Experiment gives unstrained BN (P63/mmc) a volume of 9.04 Å³/atom (diffraction). vdW-DF-cx predicts that boron nitride (BN) (P6_3/mmc, No. 194) (biaxial ε∥ = +1%, (0001) plane) has a mean atomic volume of 9.0 A^3/atom. r2SCAN gives lead zirconate (PbZrO3) (P4mm, No. 99) (at the lattice parameters of PbTiO3) a calculated VBM–CBM gap of 2.52 eV. PBE predicts that MnRuCo2Pt2Ni2 (P4/mmm) (-1.2% biaxial strain in the (001) plane) has an ε⊥ (normal to the (001) plane) of 1.479 %. GFN1-xTB (tight binding) gives 3R-MoSSe (R3m, No. 160) (ε = +3% along [11-20], all other strain components zero) a strain energy per atom of 6.877 meV/atom and a σ (uniaxial, tension positive) of 3.785 GPa.